DFT results

PET-MAD-S 1.6 (machine-learned potential) gives Zn4SSe2Te (I-42m, #121) a mean atomic volume of 23 Å³/atom.
HSE06 hybrid DFT predicts that manganese carbodiimide (P-6m2, #187) has a computed band-gap energy of 2.6 eV. When MnCN2 (R-3m) is measured, the band gap is 3.4 eV (powder, 295 K, N K-edge X-ray emission and absorption).
HSE06 hybrid DFT predicts that HfNi2Ru4Zn (Amm2, #38) (-0.75% (001) biaxial strain) has an electronic density of states near the Fermi level (within about 0.2 eV) of 0.634 states/eV per atom, a strain-induced change in total energy of 1.656 meV/atom and an average in-plane normal stress (+ tensile, − compressive) of -2.492 GPa.
DFT (PBEsol) predicts that LaLu2TaO7 (Cmcm) (remark: doubtful) has a CBM effective mass of 1.10 m_0.
r²SCAN+D3(BJ) gives C6Br4O6Ru2 (C2/m, #12) (strained +2.4% in shear between [100] and [010]) (remark: doubtful) a CBM effective mass of 3.26 m_0.
revTPSS predicts that AlBN2 (Pmm2, #25) (at 8 GPa) has a hole effective mass (harmonic mean over directions) of 1.176 m_0.
HSE06 hybrid DFT gives Ta5VRhNi (P1, #1) (P1 ordered phase, 50% dissimilar pairs) an electronic density of states near the Fermi level (within about 0.4 eV) of 0.632 states/eV per atom.
MACE-MPA-0 (machine-learned potential) gives Sc2HfPd (P4/mmm) a mean atomic volume of 20 Å³/atom.